Simulation summary

Compound, Space group, Case, experiment, Theory, Calculated band gap [eV]
Mg3HgO4, P3m1, -, -, HSE06, 1.45
Al₂Sn₂Si₂O₁₁, "P1̄, No. 2", -, -, rVV10, 1.56
Fr₄Na₄Te₃Se, "I4mm, No. 107", +1% [110] uniaxial strain, -, GGA-PBEsol, 1.60
ZnAl₂GeO₆, "P3̄m1, No. 164", -, -, r2SCAN0, 1.65
tritin tetroxide, "P2₁/c, No. 14", -, "Sn3O4 (P21/c): band gap = 2.46 eV (powder, nanostructure, UV-vis diffuse reflectance)", HSE06, 2.49
GeO2, I-4m2, -, "GeO2 (amorphous): optical gap = 5.6 eV (absorption edge, fused glass)", GGA-PBEsol, 3.70
Cs₂AuAs, "Cmcm, No. 63", P = 8 GPa, -, TASK, 1.21
RbLiZrF₆, "P312, No. 149", -, -, SCAN, 7.85